First-principles data

1. InGaAsSb in P21/m: DFT (PBEsol) (remark: without LO-TO splitting) highest optical phonon frequency at Γ 200 cm^-1
2. TlPF6 in R-3m, +1.6% biaxial strain in the (0001) plane: DD-r2SCANH theoretical VBM–CBM gap 9.80 eV
3. NaAu2PSe4 in I222, at 1.5 GPa: SOGGA (remark: doubtful: the gap is so narrow that the bands may be crossed or inverted) theoretical smallest direct gap 0.136 eV
4. TiMn7Ge4 in #12: DFT (PBEsol) density of electronic states g(E) within roughly 0.4 eV on either side of the Fermi level 0.923 states/eV per atom, spin polarization near EF -6.42 %, Voigt–Reuss–Hill shear modulus 46.89 GPa, Young's modulus (Voigt–Reuss–Hill average) 128.6 GPa, largest normal-mode wavenumber at the simulation cell's Brillouin-zone center 356.5 cm^-1, maximum atom-resolved spin moment 1.976 μB
5. K2BaSrI6 in #146, biaxial ε∥ = -1%, (0001) plane: hybrid DFT (HSE06) theoretical smallest direct gap 5.151 eV
6. PtAlSi in #216: PET-OMAD-S (machine-learned potential) (remark: without LO-TO splitting) highest optical phonon frequency at Γ 295 cm^-1
7. Ga2Sc2AlN5 in #160: PET-OMat-S (machine-learned potential) volume 10.2 A^3/atom
8. ZrO2 (zirconia) in #12: OFR2 volume 14.8 A^3/atom [experimental value: ZrO2 (P21/c): volume 11.74 Å³/atom (diffraction)]
9. Ca4Si2SeS7 in #6: DFT (PBEsol) longitudinal sound speed in the polycrystalline material 4.887 km s⁻¹, transverse wave speed cT in a polycrystalline solid 2.634 km s⁻¹, Debye temperature (elastic) 310.7 K
10. BaScAgS2Se in Cmcm: DFT (PBEsol) hole effective mass (harmonic mean over directions) 0.493 m0, Voigt–Reuss–Hill shear modulus 17.05 GPa, Young's modulus (Voigt–Reuss–Hill average) 46.39 GPa, VRH Poisson's ratio 0.360, longitudinal sound speed in the polycrystalline material 3.869 km s⁻¹
11. SnHgSe2 in #186: DFT (r2SCAN) (remark: doubtful: it includes the strain energy of another functional's geometry) formation energy -0.21 eV per atom
12. Cd3Sb2S4Te2 in #166, lattice parameters set to Ca3Sb2S4Te2 values: r2SCAN+rVV10 theoretical smallest direct gap 1.232 eV
13. half-Heusler ZrIrAs: SCAN volume 18.7 A^3/atom
14. LaLuTa2O8 in #5: DFT (r2SCAN) D_calc 8.681 g/cm^3, average nearest-neighbor distance 1.969 Å, a-axis lattice constant 7.078 Å, b lattice parameter 11.14 Å, unit-cell parameter c 5.095 Å, angle between the a and c axes of the conventional cell 130.0 °
15. Cu2Sc2SeSTe2 in #5, lattice parameters set to Cu2Ga2SeSTe2 values: DFT (LDA) theoretical VBM–CBM gap 0.55 eV
16. PdSe (palladium(II) selenide) in #131, external pressure of 6 GPa: PBEsol+DMFT highest long-lived on-site d-electron moment in the paramagnetic (PM) phase 0.004 μB, largest instantaneous d-shell magnetic moment 0.818 μB, quasiparticle mass enhancement 1.041